C5GeSi6 (space group P1, No. 1), neutral Ge_C defect (site 1 of 5), 24-atom simulation cell by PBE -> electronic density of states near the Fermi level (within about 0.4 eV) 0.122 states/eV per atom
(100)-oriented ordered Mg0.6Zn0.4O surface (space group C2/m, No. 12), thickness t = 4.3 Å by PBE (remark: doubtful: it includes the strain energy of another functional's geometry) -> surface energy 2.90 J m-2
Au3CuIn2 (space group P4mm, No. 99) by PBEsol -> atomic volume 17.7 Å³/atom
CuAu-ordered Al0.5Ga0.5As by MACE-MPA-0 (machine-learned potential) -> mixing enthalpy with respect to F-43m AlAs and F-43m GaAs -2.032 meV per atom
(110)-oriented BeCuIrLi surface (space group F-43m, No. 216), thickness t = 5.9 Å by PBEsol -> workfunction 3.90 eV
LiNa2O6Rh3 (space group C2/m, No. 12), neutral Rh_Na defect, pure-element reservoirs, 36-atom supercell by PBE -> formation energy 5.03 eV
CoN (space group F-43m) by PW91 -> electronic density of states near the Fermi level (within about 0.2 eV) 0.752 states/eV per atom, ⟨v_F⟩ 4.858 10⁵ m/s
CNTi2 (space group R-3m, No. 166), O_N defect, 1-in-7 replacement by PBEsol -> electronic density of states near the Fermi level (within about 0.4 eV) 0.322 states/eV per atom
MnFe5 (space group C2/m) by SevenNet-0 (machine-learned potential) (remark: without LO-TO splitting) -> ω_max(Γ) 240 cm-1
ordered In0.5Ga0.5Sb (space group P3m1, No. 156) by PBEsol -> lowest optical-branch frequency at the BZ center (negative for an imaginary mode) 30.04 cm-1
ZrTiC2 (space group P4/mmm), (110) surface, 9.1 Å film by PBE -> surface energy 1.48 J m-2
rhombohedral lanthanum gallate by PBE -> atomic volume 12.2 Å³/atom; vs expt.: volume = 11.91 Å³/atom (diffraction)